DFT results

When Cs4Pb3F10 in Pc is calculated with DFT-r2SCAN, the largest squared coupling factor of the thickness-shear mode is 25.0 %, the maximum e31,f is 0.63 C m⁻² and the max. harvester FoM e31,f²/ε is 3.2 GPa.

We ran Boltzmann equation in r2SCAN on Nd3TaO7 in C2221 (temperature: 300) and found that its r2SCAN direction-averaged lattice thermal conductivity κL at 300 K is 2.98 W m⁻¹ K⁻¹, its 300 K lattice thermal conductivity (LTC) in the lowest-κ direction from r2SCAN Boltzmann transport calculations is 2.08 W m⁻¹ K⁻¹, its κph anisotropy ratio (max/min, 300 K, r2SCAN-BTE) is 2.02, its mean phonon Γ/ω (r2SCAN, 300 K) is 3.3 % and its off-diagonal share of the lattice thermal conductivity at 300 K from r2SCAN Boltzmann transport is 18 %.

We ran r2SCAN+rVV10 on K3BP2 in C2/c and found that its calculated direct band gap is 2.14 eV.

We ran DFT-r2SCAN on half-Heusler TiRhSb and found that its high-frequency relative permittivity is 17.21.

When potassium germanium iodide (KGeI3) in Pnma is calculated with DFT-HSE06, the calculated direct band gap is 2.78 eV.

When SrNi2Si2 in I4/mmm is calculated with DFT-r2SCAN, the volumetric mass density is 5.19 g cm⁻³, the energy relative to competing phases is 23 meV atom⁻¹, the E_coh per atom is 4.65 eV per atom and the D(EF) is 0.57 per eV per atom.

We ran r2SCAN+rVV10 on MoSe3 in P21/m and found that its mean atomic volume is 21.8 Å³ per atom.

When LaSbN2 in C2/c is calculated with r2SCAN+rVV10, the calculated EP at the smallest direct gap is 0.00 eV.

We ran DFT-r2SCAN on Cs2Pd3H2 in R-3m and found that its volumetric mass density is 5.90 g cm⁻³, its energy relative to competing phases is 19 meV atom⁻¹, its E_coh per atom is 2.85 eV per atom and its D(EF) is 0.02 per eV per atom.

When ordered Na0.5Li0.5In in F-43m is calculated with DFT-PBE, the formation energy from the elements is -0.19 eV per atom.

When ordered SrCd0.5Zn0.5O2 in P21/m is calculated with DFT-r2SCAN, the electron effective mass m* is 0.36 m₀.

When TmOI in P4/nmm is calculated with optB86b-vdW, the formation energy from the elements is -2.88 eV per atom.

We ran DFT-r2SCAN on AlB2P3O12 in C2 and found that its mean atomic volume is 11.8 Å³ per atom.

We ran DFT-r2SCAN on ZrFeAl5 in P4/mmm and found that its maximum magnetic moment on an individual atom is 1.29 Bohr magnetons, its Js is 0.00 T, its absolute spin polarisation at the Fermi level is 0.0 % and its energy advantage of parallel spin alignment over the best alternative arrangement is -43 meV per magnetic atom.

When Th2Se5 (tetragonal, P42/nmc) is measured, the density is 8.34 g/cm³ (calculated from X-ray cell). When Th2Se5 in Pbcn is calculated with DFT-r2SCAN, the volumetric mass density is 8.25 g cm⁻³, the energy relative to competing phases is -5 meV atom⁻¹ and the E_coh per atom is 5.28 eV per atom.

When AgScSe2 in R-3m is calculated with DFT-r2SCAN, the high-frequency relative permittivity is 9.35.

When Tl2PbGeI6 in R3 is calculated with r2SCAN with spin-orbit coupling, the CBM spin splitting (r2SCAN) is 43 meV, the Rashba parameter at the conduction band minimum (r2SCAN) is 0.81 eV Å, the r²SCAN single-axis weight of the spin polarisation at the bottom of the conduction band is 50 %, the overall proportion of CBM spin polarization along one axis from r2SCAN is 50 % and the r2SCAN VBM valley splitting is 0.000 meV.

When CsTlBi2S4 in Pm is calculated with DFT-r2SCAN, the high-frequency relative permittivity is 8.59.

We ran DFT-PBEsol on TbMgNiH4 in P213 (compare: mixture) (remark: 4f levels left out) and found that its PBEsol band gap is 0.00 eV.

When KMgBO3 (P213) is measured, the volume is 13.30 Å³/atom (295 K, diffraction). We ran r2SCAN, at 300 K with vibrations on KMgBO3 in P213 and found that its V(300 K) from r2SCAN with phonon contributions is 13.46 Å³ per atom.

We ran DFT-HSE06 on sodium hydrogen selenide (NaHSe) in Pmc21 and found that its calculated direct band gap is 3.12 eV.

When ordered Sr0.5Ca0.5Sn3 in Fm-3m is calculated with DFT-r2SCAN, the volumetric mass density is 6.35 g cm⁻³, the energy relative to competing phases is 69 meV atom⁻¹, the E_coh per atom is 3.29 eV per atom and the D(EF) is 0.25 per eV per atom.

When Mg3Hg2In in Pmma is calculated with DFT-r2SCAN, the magnetic moment per atom is 0.00 μ_B/atom.

We ran DFT-PBE on Li3F2 in P-3m1 (wavelength: 633, thickness: 10) and found that its minimum plasma frequency over polarization directions is 0.27 eV, its optical transmission window width above the lowest-energy plasmon is 6.82 eV, its reflectance at 633 nm is 65 %, its localised surface plasmon Q factor (−ε1/ε2) for 633 nm light is 6.11, its L* is 84 and its CIE a* is 0.00.